When an N dangling bond (backed by two Si) near the interface of Si3N4 on the polar faces of Al0.25Ga0.75N (5.5 Å into the amorphous Si3N4 from interface 1, the metal face, (0001), of Al0.25Ga0.75N against Si3N4, total charge 0, reaction: N• + H2 → N-H + H) is calculated with HISS (remark: one path at one site in one model; an end point may not be fully relaxed; the path dips below its end; not checked against measurements), the energy change of the reaction (products minus reactants) is -1.06 eV. When one CO2 molecule in porous low-k organosilicate glass (SiCOH) with two methyl groups per three Si atoms (simulated as Si27C18O45H54) is calculated with transition-state theory on r2SCAN+rVV10 (remark: not checked against measurements; the glass is a bond-switching model; may hold only below about 10^5 Pa; uncertain by an order of magnitude or more; a real film may be far more permeable; in some cells the gas only turns or shifts at the saddle, or the top is approximate, as no saddle converged, or a lower path may be missing, or one of the path's saddles is unconfirmed, so the barrier may be too low), the decadic logarithm of the gas permeability coefficient in mol/(m s Pa), low-concentration limit, 25 °C, median of 5 model cells is -11.2. When perovskite SrTiO3 with 1 Zn for Ti and 1 O vacancy in 4 formula units (lowest arrangement found, stress-free, space group Cm, pseudocubic axes a ≤ b ≤ c, single domain at 0 K and fixed strain) is calculated with PBEsol (remark: the same calculation in r2SCAN+rVV10 missed its lab check; the cell is polar, so this may be a frozen ferroelectric's response; omits the quantum motion that keeps real SrTiO3 non-polar), the avg. static dielectric constant κ is 105, the static relative permittivity along the a axis is 58.6, the static permittivity εb is 142 and the static permittivity εc is 115. When one Mo atom on defect-free freestanding single-layer 1H-MoTe2 is calculated with HSE06+rVV10 on r2SCAN+rVV10 geometries (remark: not checked against measurements; a trap on the path costs more to leave; assumes that the spin changes freely), the penetration barrier through the sheet from the landing site is 1.02 eV. We ran DD-r2SCAN on a F-on-O substitution paired with a Li-on-Ga substitution in monoclinic gallium sesquioxide (lowest-energy structure taken separately for each charge) (remark: not checked against measurements) and found that its relaxation volume in charge state -1 with the Fermi level at the valence band maximum is 0.3 Å³, its Ω_rel for q = -1 with EF at the conduction-band minimum is -6.9 Å³, its dΔE_f/dε for (001) in-plane biaxial strain (positive in tension), q = -1, εF = 0 at the VBM is -11 meV/% and its ∂E_form/∂ε for [100] uniaxial loading with free lateral relaxation, tensile strain positive, charge -1, Fermi energy at the VBM is -1 meV/%. We ran r2SCAN-D4//ωB97X-D3(BJ) on the gas-phase abstraction Ru(C2H5)Cp(CO)2 + OH → Ru(C2H4)Cp(CO)2 + H2O (remark: the same calculation in ωB97M-V missed its lab check on activation energies) and found that its doublet TS enthalpy relative to isolated reactants (T = 298 K) is -31.7 kJ mol⁻¹. When a free-standing TiO2(110) thin film (rutile, P42/mnm, 4 cation layers) (equilibrium in-plane lattice, per-area values based on the as-cut area, adsorbate-free) is calculated with HSE06 on r2SCAN+rVV10 geometries (remark: not checked against measurements; the k-mesh can miss a band edge), the mean ionization potential (IP) of the top and bottom surfaces is 8.51 eV, the average electron affinity (EA) of the top and bottom surfaces is 4.82 eV and the computed band gap (counting any surface states) is 3.69 eV. We ran harmonic transition-state theory on optB88-vdW//rev-vdW-DF2 on the reaction Ru(dmpd)2* → Ru(CH3C(CH)CHC(CH2)CH3)(dmpd)* + H* on Ru(10-15) (dmpd: 2,4-dimethylpentadienyl) (remark: the same calculation in rev-vdW-DF2 missed its lab check on barriers) and found that its log10 k_fwd (s⁻¹) at 200 °C is 13.0, its log10 k_fwd (s⁻¹) at 300 °C is 13.1, its log10 k_fwd (s⁻¹) at 400 °C is 13.1, its log10 of the site-normalized backward rate constant in s⁻¹ at unit coverages, 300 °C is -1.4 and its base-10 logarithm of the reactive sticking coefficient at 300 °C is 0.0. We ran r2SCAN+rVV10//rev-vdW-DF2 on the reaction CCN* → CN* + C* on Al/Co-terminated CoAl(110) (remark: the same calculation in rev-vdW-DF2 missed its lab check; the slab's lower magnetic state isn't used) and found that its activation energy from the adsorbed reactant is 1.13 eV. We ran r2SCAN+rVV10 on the reaction [C6H6N]* + Mo(cht)(CO)3 → [C6H6N]Mo(cht)(CO)2* + CO (Mo(cht)(CO)3 = tricarbonyl(cycloheptatriene)molybdenum) at a full inhibitor layer of aniline (bound by aniline + OH* → C6H6N* + H2O; 4.5 per nm²), less one molecule per cell, on amorphous Al2O3 surface bearing 7.2 OH groups per nm² (1.11 nm² surface unit cell) (remark: not checked against measurements; a spectator ligand has slipped on or left its metal; from a constrained structure, not a true saddle; one patch of a glass that a learned potential made; the slab has a lower form) and found that its ETS − E(separated reactants) is 1.54 eV and its Ea from the adsorbed state is 2.25 eV. When wurtzite-type ZnS with magnesium substituted on 8.33% of the cation sites (cell and ions relaxed to zero stress, one Zn44Mg4S48 SQS cell, single ferroelectric domain) is calculated with r2SCAN+rVV10 (remark: not checked against measurements), the d33 piezoelectric coefficient is 2.8 pm/V, the d31 piezoelectric coefficient is -1.7 pm/V, the d15 piezoelectric coefficient is -5.1 pm/V and the clamped-film piezoelectric coefficient d33,f along c is 1.71 pm/V. Experiment gives Ti (P63/mmc) a volume of 17.66 Å³/atom (diffraction). When hexagonal close-packed titanium is calculated with rev-vdW-DF2, the mean atomic volume is 17.0 Å³ per atom. We ran LAK with a full core hole on r2SCAN geometries on an O atom (neighbours Ga at 1.85 Å (which has 4 O), Ga at 1.88 Å (3 O), Zn at 2.01 Å (5 O); 2.78 Å from the defect) at an O vacancy (charge 0; the missing O was bonded to 1 In, 1 Ga and 1 Zn; nearest metals Ga at 1.4 Å, In at 1.8 Å, Zn at 2.5 Å, In at 3.5 Å and In at 3.5 Å) in amorphous In-Ga-Zn-O (In:Ga:Zn = 1:1:4) (remark: such values missed their lab check; a learned potential made the glass) and found that its O K-edge absorption onset shift relative to the same atom without the defect is -0.25 eV and its O K-edge absorption centroid shift relative to the same atom without the defect is -0.15 eV. When (1-ethyl-1,4-cyclohexadiene)(ethylbenzene)ruthenium adsorbed on a full inhibitor layer of acetylacetone (enol) (bound by Hacac + NH2* → C5H7O2* + NH3; 3.4 per nm²), less one molecule per cell, on non-crystalline Si3N4 with 4.3 surface NH2 and 4.3 surface NH per square nanometer (lateral cell area 1.16 nm², under 10 Pa of gas) is calculated with transition-state theory on r2SCAN+rVV10 (remark: not checked against measurements; one patch of a glass that a learned potential made; the slab has a lower form; with estimated vibrations), the log10 of the equilibrium fractional coverage by the intact molecule at 250 °C, ignoring reactions is -7.9. We ran transition-state theory on r2SCAN+rVV10 on tricarbonyl(trimethylenemethane)ruthenium adsorbed on a full inhibitor layer of (dimethylamino)dimethyl(3,3,3-trifluoropropyl)silane (bound by SiMe2(C2H4CF3)(NMe2) + H* → SiC5H10F3* + C2H7N; 0.7 per nm²) on methylated amorphous SiO2 with 2.8 Si-CH3/nm² and 1.4 OH/nm² (model of SiOCH) (1.45 nm² surface unit cell) (remark: not checked against measurements; one patch of a glass that a learned potential made; the slab may have a lower form; with estimated vibrations) and found that its Arrhenius E_des for intact molecular desorption at 250 °C is 0.49 eV, its log10 of the prefactor of molecular desorption in s⁻¹ at 250 °C is 17.6, its common logarithm of k_des in s⁻¹ for the molecularly adsorbed species leaving intact at 150 °C is 11.7 and its common logarithm of k_des in s⁻¹ for the molecularly adsorbed species leaving intact at 250 °C is 12.9. When an I-on-C substitution in 3C-carborundum in F-43m, No. 216 is calculated with DD-RSH-CAM + a hydrogenic model with r2SCAN's band mass, the charge-state transition level (0/+) referenced to the VBM is 2.40 eV and the charge-state transition level (0/+) under the CBM is 0.04 eV. When gaseous AlMe(NH2)2⁺ (doublet, cation of: diamido(methyl)aluminium) is calculated with ωB97X-D3(BJ), the minimum Hirshfeld spin population on a single amido ligand is 0.12 and the highest Hirshfeld spin population ρ_spin on a single NH₂ ligand is 0.87. When substitutional N at the Ti site 4.7 Å below the Si-terminated C54-TiSi2(111) surface (nitrogen atom shifts off its nominal site on relaxing, crystal axes a < b < c) is calculated with rev-vdW-DF2 (remark: the clean surface is partly reconstructed), the vertical offset of N above the highest atoms of the clean substrate is -3.29 Å, the off-site displacement of N is 1.81 Å, the minimum N–Si interatomic distance is 1.83 Å, the minimum N–Ti interatomic distance is 2.08 Å, the Bader charge on N is -2.11 e and the maximum displacement of the host atoms is 0.49 Å. When a Si atom (in C2H6Si; bonded to 2 C, and to 2 Ru of the surface) of reacted SiMe3Cl (split into C2H6Si (on Ru), CH3 (on Ru) and Cl (on Al and Ru)) on bare, unpassivated (110) RuAl (1.00 nm⁻² coverage) is calculated with RPBE ΔSCF on r2SCAN+rVV10 geometries (remark: not checked against measurements; other products may be lower), the Si 2p3/2 CLS (reference: Si bonded to 3 C and Cl in gaseous SiMe3Cl, adsorbate-free surface WF added) is -3.06 eV. We ran r2SCAN+rVV10 on GaN(0001) with 75% of the surface Ga atoms terminated by OH and 25% by H2O, after adsorption of 1.9 HF/nm² (surface unit cell of 1.05 nm²) (remark: the polar slab has an unscreened field; the starting surface has a lower form) and found that its mean Bader charge per added fluorine atom bonded to 1 Ga is -0.78 e and its average F–Ga distance for added F with 1 bonded Ga neighbours is 1.810 Å. When gaseous NiOF (name: fluorooxonickel) is calculated with binary-encounter-Bethe (BEB) theory on Hartree-Fock orbitals with an ωB97M-V threshold (remark: not checked against measurements; its ionization threshold is unsure; Hartree-Fock's electronic state may differ from DFT's), the rate coefficient for ionization by electron impact (Maxwell–Boltzmann distribution, k_BT_e = 2 eV) is 2.2e-17 m³/s, the rate coefficient for ionization by electron impact (Maxwell–Boltzmann distribution, k_BT_e = 3 eV) is 2.9e-16 m³/s, the rate coefficient for ionization by electron impact (Maxwell–Boltzmann distribution, k_BT_e = 5 eV) is 2.9e-15 m³/s and the rate coefficient for ionization by electron impact (Maxwell–Boltzmann distribution, k_BT_e = 10 eV) is 2.1e-14 m³/s. When interstitial Ru in zincblende indium monophosphide (chemical potentials referenced to the elemental phases) is calculated with r2SCAN+rVV10 with HSE06 band edges (remark: a lower state may be missing; not checked against measurements), the formation energy for EF in the middle of the band gap is 3.03 eV and the defect charge state q (EF at midgap) is 1 e. When Ni impurity at the Σ5 (310)[001] symmetric tilt grain boundary in face-centered cubic Cu (area per solute atom of 0.81 nm²) is calculated with r²SCAN (remark: this method missed its lab check), the segregation energy at the preferred site with respect to the substitutional position in bulk Cu (negative = exothermic) is 0.00 eV. We ran r²SCAN on a Zn atom (bonded to 4 O; to 3 O without the defect; 3.13 Å from the defect) at an O vacancy holding two H (charge 0; as two H on metals; the missing O was bonded to 3 In and 1 Zn; nearest metals In at 2.0 Å, In at 2.2 Å, In at 2.3 Å, Zn at 3.1 Å and Ga at 3.6 Å) in amorphous In-Ga-Zn-O (In:Ga:Zn = 2:1:1) (remark: such values missed their lab check; a learned potential made the glass; the sign means little, as η is near 1) and found that its QCC C_Q for Zn-67 is 19.5 MHz and its electric-field-gradient (EFG) asymmetry η is 0.94. We ran r2SCAN+rVV10 on the band of the scissor of SiH2 bonded to two Si (one mode per cell) at the reacting site after the step SiH2(g) → SiH2* (at the two atoms of one dimer (bare Si and bare Si)) on clean Si(001)-2×1 (2.4 nm² cell) (remark: not checked against measurements; this method's intensities are noisy on Si and Ge, and weak ones by twofold or more; the product may have lower forms) and found that its integrated IR absorption intensity per cell, polarised along the surface normal is 61 km/mol. When gaseous WH2F3 (name: trifluorodihydridotungsten) is calculated with binary-encounter-Bethe (BEB) theory on Hartree-Fock orbitals with an ωB97M-V threshold (remark: not checked against measurements; Hartree-Fock's electronic state may differ from DFT's), the peak total electron-impact ionisation cross-section is 7.52 Å² and the energy of the electron-impact ionisation cross-section maximum is 105 eV. We ran r2SCAN-D4//ωB97X-D3(BJ) on the polar dissociation of an isolated MoO2Cl(NH2) molecule to MoO2Cl⁻ and NH2⁺ by electron impact (remark: not checked against measurements; a ground state's spin is unsure) and found that its 0 K thermochemical threshold energy is 12.68 eV. When the aqueous Ge–H oxidation reaction between CH3C(O)OOH and the GeH(GeH3)F-H cluster model of Ge (1 M etchant, +3 explicit H2O, multi-step oxidation) is calculated with PBE0-D3(BJ)/SMD//B3LYP-D4 (remark: this method missed its lab check; no saddle was found, so a constrained structure stands in for it), the relative Gibbs energy of TS1 (Ge-O formation, 25 °C, separated reactants taken as zero) is 32.4 kJ mol⁻¹. When an O atom (bonded to 2 In and 1 Ga; 3.90 Å from the defect) at an O vacancy (charge 0; the missing O was bonded to 2 Ga and 1 Zn; nearest metals Zn at 1.4 Å, Ga at 1.6 Å, Ga at 2.6 Å, Ga at 3.2 Å and Zn at 3.5 Å) in a-InGaZnO4 (cooling rate 3 K/ps) is calculated with LAK on r2SCAN geometries (remark: such values missed their lab check; a learned potential made the glass), the ¹⁷O quadrupole coupling C_Q (eQV_zz/h) is 5.39 MHz. When the reaction Rh(cyclo[CH2CHCHCHCHCH])(MeCp)* → Rh(MeCp)* + cyclo[CH2CHCHCHCHCH]* on Rh(211) is calculated with RPBE//rev-vdW-DF2 (remark: a bond is so stretched that an adsorbate may be little more than its pieces), the activation energy from the adsorbed reactant is 0.31 eV. We ran PBE0-D3(BJ)//ωB97X-D3(BJ) on the gas-phase dissociative ionization e⁻ + MoCpH → MoH + Cp⁺ + 2 e⁻ (remark: not checked against measurements; a ground state's spin is unsure) and found that its 0 K thermochemical threshold energy is 11.19 eV. When the elementary step H2* → 2H* on Mo(110) in the presence of 2.7 CH2CHCH2* per nm² (1.12 nm² surface supercell) is calculated with optB88-vdW//rev-vdW-DF2 (remark: not checked against measurements), the reaction energy at infinite separation of the adsorbed species is -0.99 eV.